Q: What does PBE give for tetragonal SnPbCs2Br6 [P4/mmm] (-1.2% biaxial strain in the (110) plane)?
A: The volume is 41.8 Å³ per atom.

Q: What does PBE give for orthorhombic InAgCoCe2 [Pmc2_1] (+1% biaxial strain in the (100) plane)?
A: The longest distance from Co to its first shell of neighbours is 2.892 Å and the strain normal to the (100) plane is -1.193 %.

Task: estimate the GFN1-xTB (tight binding) result for trigonal Ag3IBr2 [P-3m1].
Answer: elastic constant C33 61.33 GPa and elastic constant C44 16.47 GPa

Q: What does HSE06@PBE give for triclinic CdMg3Ge2Si2N8 [P1]?
A: The theoretical band gap is 3.74 eV.

Task: estimate the PBE result for Tl2BiSbTe4 [C2/m] (+1.5% uniaxial strain along [100], other dimensions held).
Answer: energy relative to the unstrained cell 0.794 meV/atom and uniaxial stress, positive in tension 0.574 GPa

Q: What does MS2 give for orthorhombic Ti2NbHfO8 [Cmm2] (remark: doubtful)?
A: The density of states within about 0.4 eV of the Fermi level is 0.287 states/eV per atom and the spin polarisation near the Fermi level is 68.15 %.

Q: What does MACE-MPA-0 (machine-learned potential) give for tetragonal Sn2LaKO6 [P4/mmm]?
A: The volume is 13.8 Å³ per atom.

Task: estimate the GLLB-SC result for Li2TaAsO6 [R3].
Answer: mean electron effective mass 0.70 electron masses

Task: estimate the AM05 result for rock-salt BaSe [Fm-3m] (+3.6% uniaxial strain along [111]) (remark: without LO-TO splitting).
Answer: highest zone-center phonon frequency 99 cm⁻¹
As measured, unstrained BaSe (Fm-3m) has a highest zone-centre phonon of 100 cm⁻¹ (infrared reflection TO mode).

Task: estimate the PBEsol result for monoclinic CuAuZr2Hf2 [C2/m].
Answer: density of states within about 0.2 eV of the Fermi level 0.557 states/eV per atom

Task: estimate the PBE+D3(BJ) result for orthorhombic MoW3Se8 [Imm2].
Answer: theoretical smallest direct gap 1.194 eV

Task: estimate the PBE result for wurtzite MgTe [P63mc].
Answer: theoretical smallest direct gap 2.503 eV
As measured, it has a band gap of 3.49 eV (β, wurtzite, direct).

Q: What does r2SCAN give for orthorhombic Co3La2 [Cmce]?
A: The net magnetic moment is 0.65 μB per atom.

Q: What does CHGNet 0.3.0 (machine-learned potential) give for Hf4CN3 [C2/m]?
A: The volume is 11.9 Å³ per atom.

Task: estimate the SCAN result for tetragonal CoFeMn2 [P4/mmm] (+1% uniaxial strain along [001]).
Answer: density of states at the Fermi level 0.474 states/eV per atom, mean Fermi velocity 3.615 10⁵ m/s, spin polarisation near the Fermi level 69.41 % and largest spin moment on one atom 2.982 μB

Q: What does PBEsol give for tetragonal Pb2CoMnY2 [P-4m2]?
A: The density is 8.809 g/cm³, the mean distance to the nearest neighbour is 2.818 Å, the lattice constant a is 4.398 Å, the lattice constant c is 6.882 Å and the mean distance from the Y site to its 10 nearest neighbours is 3.134 Å.

Q: What does r2SCAN give for tetragonal Al2BiLaO6 [P4_2/mcm] (at 8 GPa)?
A: The mean electron effective mass is 0.48 electron masses.

Q: What does r2SCAN give for a nanosheet of ZrYCl2 (+3.6% biaxial strain in its plane) (remark: without LO-TO splitting)?
A: The highest zone-center phonon frequency is 286 cm⁻¹.

Q: What does r2SCAN+D4 give for B3 MgO?
A: The volume is 11.8 Å³ per atom.
Experiment gives MgO (Fm-3m) a volume of 9.35 Å³/atom (300 K, diffraction).

Task: estimate the LDA result for a nanosheet of Pb2SSe (+4% uniaxial strain along a shortest lattice vector) (remark: doubtful).
Answer: ionization potential 4.54 eV

Q: What does PBEsol give for orthorhombic CuHgO [Cmme]?
A: The lowest optical phonon at the zone centre (negative if imaginary) is -209.8 cm⁻¹.

Task: estimate the PBEsol result for orthorhombic MgSiAs2 [Pna2_1].
Answer: formation energy -0.28 eV per atom

Q: What does HSE06@PBE give for tetragonal Zn3MgO4 [I-42m] (+0.75% biaxial strain in the (001) plane)?
A: The theoretical smallest direct gap is 2.949 eV.
Experimentally, Zn3MgO4 (alloy, P63mc) has a band gap of 3.83 eV (film, optical absorption).

Task: estimate the PBEsol result for tetragonal Ni2Co2RuSi10 [I4mm].
Answer: volume 13.1 Å³ per atom